First-principles data

CHGNet 0.3.0 (machine-learned potential) gives intermetallic NiPt (R-3m) (+2.25% equibiaxial strain in (10-10), other strain components zero) (remark: without LO-TO splitting) a highest zone-center phonon frequency of 182 cm-1. PET-OMat-S (machine-learned potential) predicts that BeCd$_4$SSe$_4$ (Imm2) (remark: without LO-TO splitting) has a highest zone-center phonon frequency of 456 cm-1. DFT-HSE06 predicts that intermetallic CaNi (P6$_3$/mmc) (remark: without LO-TO splitting) has a highest zone-center phonon frequency of 262 cm-1. DFT-r2SCAN predicts that LaRu$_2$GeP (I4mm) (+1% equibiaxial strain in (001)) (remark: without LO-TO splitting) has a highest zone-center phonon frequency of 344 cm-1. DFT-HSE06 gives LaYCu$_2$O$_2$Te$_2$ (P4mm) (remark: without LO-TO splitting) a highest zone-center phonon frequency of 445 cm-1. rVV10 gives tin selenide (SnSe) (P6$_3$mc) (using the GeSe cell parameters) (remark: without LO-TO splitting) a highest zone-center phonon frequency of 220 cm-1. DFT-HSE06 predicts that B1 CdO (-2.25% equibiaxial strain in (110)) (remark: without LO-TO splitting) has a highest zone-center phonon frequency of 312 cm-1. Measurements on unstrained CdO (rocksalt, Fm-3m) find a highest zone-centre phonon of 262 cm⁻¹ (infrared measurements). rev-vdW-DF2 predicts that CdI2-type SiS$_2$ (remark: without LO-TO splitting) has a highest zone-center phonon frequency of 558 cm-1. As measured, SiS2 (bulk chain structure of edge-sharing tetrahedra, Ibam) has a highest zone-centre phonon of 630 cm⁻¹ (Raman). DFT-PBEsol predicts that intermetallic GdIr$_2$Ga$_2$ (I4/mmm) (under uniaxial strain of -1% in the [001] direction) (remark: without LO-TO splitting) has a highest zone-center phonon frequency of 274 cm-1. DFT-PBEsol gives lutetium titanium oxide (Lu$_2$Ti$_2$O$_7$) (C2/m) (remark: without LO-TO splitting) a highest zone-center phonon frequency of 841 cm-1. PET-OMat-S (machine-learned potential) gives Pb$_5$C$_4$Ge (I-4m2) (remark: without LO-TO splitting) a highest zone-center phonon frequency of 490 cm-1. DFT-PBEsol gives LaSeF (P6$_3$mc) (remark: without LO-TO splitting) a highest zone-center phonon frequency of 246 cm-1. r2SCAN+D4 gives rubidium lanthanum bismuth telluride (Rb$_2$LaBiTe$_4$) (P2/m) (remark: without LO-TO splitting) a highest zone-center phonon frequency of 141 cm-1. HSE06+D3 predicts that TiAs$_2$S$_6$ (R3) (remark: without LO-TO splitting) has a highest zone-center phonon frequency of 428 cm-1. DFT-r2SCAN gives barium lanthanum zinc sulfide (BaLa$_2$ZnS$_5$) (I4/mcm) (remark: without LO-TO splitting) a highest zone-center phonon frequency of 372 cm-1. rVV10 predicts that ordered SnTeS$_{0.25}$Se$_{0.75}$ (Cm) (remark: without LO-TO splitting) has a highest zone-center phonon frequency of 200 cm-1. DFT-PBEsol gives K2CsSbO4 (I-4) (remark: without LO-TO splitting) a highest zone-center phonon frequency of 692 cm-1. DFT-r2SCAN gives potassium silver bismuth chloride (KAgBiCl$_6$) (C2) (remark: without LO-TO splitting) a highest zone-center phonon frequency of 259 cm-1. DFT-HSE06 gives SiC$_2$N$_4$ (Pn-3m) (remark: without LO-TO splitting) a highest zone-center phonon frequency of 2485 cm-1. N12 gives half-Heusler HfIrBi (F-43m) (remark: without LO-TO splitting) a highest zone-center phonon frequency of 158 cm-1. r2SCAN+D4 gives NaAlS2 (R-3m) (remark: without LO-TO splitting) a highest zone-center phonon frequency of 445 cm-1. CHGNet 0.3.0 (machine-learned potential) gives intermetallic TaMo$_5$ (P2/m) (under uniaxial strain of -2% in the [100] direction) (remark: without LO-TO splitting) a highest zone-center phonon frequency of 148 cm-1. DFT-PBEsol predicts that intermetallic PtAg (P-6m2) (remark: without LO-TO splitting) has a highest zone-center phonon frequency of 188 cm-1. DFT-r2SCAN predicts that Mg2ScPb (P4/mmm) (on the lattice of Mg2ScSn) (remark: without LO-TO splitting) has a highest zone-center phonon frequency of 274 cm-1. DFT-r2SCAN predicts that PbAg$_2$SiS$_3$Se (P1) (remark: without LO-TO splitting) has a highest zone-center phonon frequency of 500 cm-1. PET-OMAD-S (machine-learned potential) predicts that TaV$_2$SiC$_4$ (P3m1) (remark: without LO-TO splitting) has a highest zone-center phonon frequency of 760 cm-1. EAM (force field) gives Ag2Au (I4/mmm) (remark: without LO-TO splitting) a highest zone-center phonon frequency of 149 cm-1. DFT-PBEsol gives Ti2RhPtGa2 (P-6m2) (+2.4% biaxial strain in the (0001) plane) (remark: without LO-TO splitting) a highest zone-center phonon frequency of 303 cm-1. PET-OMat-S (machine-learned potential) predicts that Ge$_3$C (P-3m1) (remark: without LO-TO splitting) has a highest zone-center phonon frequency of 834 cm-1. PET-OMat-S (machine-learned potential) predicts that La$_2$Cu$_2$GeZn (P-6m2) (remark: without LO-TO splitting) has a highest zone-center phonon frequency of 200 cm-1. DFT-PBEsol predicts that Y$_2$TeH$_4$ (R-3m) (using the La$_2$TeH$_4$ cell parameters) (remark: without LO-TO splitting) has a highest zone-center phonon frequency of 928 cm-1. PET-OMat-S (machine-learned potential) predicts that Ca$_2$La$_4$Ge$_2$ON (I4/mmm) (remark: without LO-TO splitting) has a highest zone-center phonon frequency of 382 cm-1.